First-principles data

Crystal  Symmetry  Method  Result  expt.
ScSeBr  No. 59  HSEsol  magnetic moment per atom 0.0 μB per atom  -
Mn₂Co₄GaAl  No. 123  DFT-r2SCAN  formation energy -0.3 eV per atom  -
LuPb₂  No. 71  DFT-r2SCAN  volume 28 Å³ per atom  LuPb2 (I4/mmm): volume 30.03 Å³/atom (diffraction)
GdUPt₂  No. 38  DFT-r2SCAN  formation energy -1.1 eV per atom  -
Cs₂NiPdCl₆  No. 225  r2SCAN+U  theoretical density 4.27 g cm⁻³  -
B2 FeRh  Pm-3m  DFT-r2SCAN  theoretical density 9.84 g cm⁻³; cohesive energy of the solid 5.29 eV per atom; N(EF) 0.856 per eV per atom  -
magnesium iodide  No. 225  r2SCAN+rVV10  volume 35 Å³ per atom  MgI2 (P-3m1): volume 34.18 Å³/atom (150 K, diffraction)
α-ZrSi  Pnma  DFT-r2SCAN  magnetic moment per atom 0.0 μB per atom  -